Benchmark for C2H4CdIN5 (P21/c)

Volume. Calculations give 13.43 Å³/atom with r2SCAN+rVV10. In the lab it is 13.88 Å³/atom (293 K, diffraction).